Computed values

When NbIr₃ [Pm-3m, no. 221] (+1% strain applied along the [110] axis) is calculated with OFR2, the cell volume per atom is 14.8 Å3/atom. Experiment gives unstrained NbIr3 (Pm-3m) a volume of 14.72 Å³/atom (diffraction).
When ordered Mg₀.₅Zn₀.₅O [Pmmn, no. 59] (pressurized to 8 GPa) is calculated with PET-OMat-S (machine-learned potential), the cell volume per atom is 9.5 Å3/atom.
When Sn₄Ge₃PbSi₂ [R3m, no. 160] is calculated with GGA-PBEsol, the cell volume per atom is 28.6 Å3/atom.
We ran PET-OMat-S (machine-learned potential) on Pd4Au4Ge [I4/mmm] and found that its cell volume per atom is 16.6 Å3/atom.
We ran r²SCAN on Ba₂Co₃IrAs₄ [C222, no. 21] and found that its cell volume per atom is 20.1 Å3/atom.
When L12 VIr₃ (-1.5% strain applied along the [001] axis) is calculated with HSE, the cell volume per atom is 13.5 Å3/atom. In experiments on unstrained VIr3 (Pm-3m), the volume is 13.85 Å³/atom (diffraction).
We ran HSE on BeCdGe₂As₄ [I-4, no. 82] (+2% strain applied along the [001] axis) and found that its cell volume per atom is 22.6 Å3/atom.
When Si₂CGe [Fmm2, no. 42] is calculated with LDA, the cell volume per atom is 16.2 Å3/atom.